Calculated properties

crystal & space group & case & method & remark & result & experiment \\
\hline
Cd2Hg3S2Te3 & Cm & - & PBEsol & - & cell volume per atom 30.4 Å^3/atom & - \\
CdBe$_2$HgTe$_4$ & I-42m & - & PET-OMat-S (machine-learned potential) & - & cell volume per atom 29.0 Å^3/atom & - \\
ScInAl$_2$N$_4$ & Cmmm & at 1.5 GPa & DD-r2SCANH & - & theoretical minimum vertical band gap 4.111 eV & - \\
Fe8GaN4 & I4/m & - & PBEsol & - & cell volume per atom 9.3 Å^3/atom & - \\
As$_2$CuFeO$_6$ & R3 & - & PET-OMat-S (machine-learned potential) & - & cell volume per atom 13.1 Å^3/atom & - \\
PrIrSi & P4/nmm & - & PET-OMat-S (machine-learned potential) & - & Hill shear modulus 62.21 GPa; Hill Young's modulus E$_H$ 144.1 GPa; elastic stiffness coefficient c$_{11}$ 210.0 GPa; elastic stiffness coefficient c$_{12}$ 61.01 GPa; elastic stiffness coefficient c$_{13}$ 32.40 GPa; elastic stiffness coefficient c$_{33}$ 67.40 GPa & - \\
C18H12P4 & P-1 & at 2 GPa & HLE17 & - & theoretical minimum vertical band gap 0.751 eV & - \\
RuIr$_3$O$_8$ & Immm & -3% biaxial strain in the (100) plane & TPSS & - & electronic DOS in a window of about ±0.4 eV centered on the Fermi energy 0.445 states/eV per atom & - \\
BaZrTiO$_5$ & C2/c & - & N12-SX & - & theoretical bandgap 5.28 eV & - \\
NaFeO$_2$ (sodium ferrite) & P2/c & - & PBEsol & - & net magnetization 0.00 Bohr magnetons per atom & NaFeO2 (R-3m): saturation moment per atom = 1.25 μB (in a saturating field, pulsed-field magnetization to 25 T) \\
Mo$_3$VO$_8$ & Pmm2 & - & r2SCAN & doubtful & net magnetization 0.21 Bohr magnetons per atom & - \\
Na3Ba3Sb2Bi & P-62m & - & DD-r2SCANH & - & theoretical minimum vertical band gap 1.496 eV & - \\
Hf$_4$MoGe$_3$ & I4/mcm & - & HSE06 & - & theoretical bandgap 0.00 eV & - \\
ZrMnPt$_2$ & I-4m2 & spins parallel & HLE17 & - & net magnetization 0.93 Bohr magnetons per atom & - \\
C20H16Br2 & P-1 & -1.6% biaxial strain in the (001) plane & r2SCAN+rVV10 & - & cell volume per atom 9.9 Å^3/atom & unstrained C20H16Br2 (P-1): volume = 10.60 Å³/atom (133 K, diffraction) \\
BaCd2Pd & Cmcm & - & r2SCAN & - & cell volume per atom 26.4 Å^3/atom & - \\
VCrMnGe & F-43m & -3.6% uniaxial strain along [110], other dimensions held & PBEsol+DMFT & - & largest persistent d-electron local moment in the paramagnet 0.640 μ_B; largest unscreened (instantaneous) d-shell local moment 2.030 μ_B; QP mass enhancement 1.625 & - \\
Ti2Nb4Mo8AlAg & C2/m & -1.6% uniaxial strain along [100] & PBEsol & - & electronic DOS in a window of about ±0.4 eV centered on the Fermi energy 0.969 states/eV per atom; E(ε) − E(0) 3.077 meV/atom; uniaxial tensile stress (negative in compression) -3.736 GPa & - \\
In7Pb5 & Pmm2 & +2.25% biaxial strain in the (001) plane & HSE06 & doubtful & E(ε) − E(0) 2.976 meV/atom & - \\
CaPtSi$_3$ & Cmmm & - & HSE06 & - & cell volume per atom 18.4 Å^3/atom & - \\
FeHfF$_6$ & R-3 & - & r2SCAN & - & net magnetization 0.50 Bohr magnetons per atom & - \\
Co$_6$BGa$_2$ & P-62m & spins ferromagnetic & PBEsol+SOC & - & net magnetization 0.68 Bohr magnetons per atom & - \\
Zr3AlC & Pm-3m & +0.5% biaxial strain in the (001) plane & LAK & - & electronic DOS in a window of about ±0.2 eV centered on the Fermi energy 0.411 states/eV per atom & - \\
Cr5Sn & Cmmm & - & r2SCAN & - & crystal density 8.259 g/cc; mean NN distance 2.471 Å; unit-cell edge length a 4.090 Å; b lattice parameter 9.019 Å; c-axis lattice parameter 4.128 Å; average of the 14 shortest interatomic distances from the Sn site 2.738 Å & - \\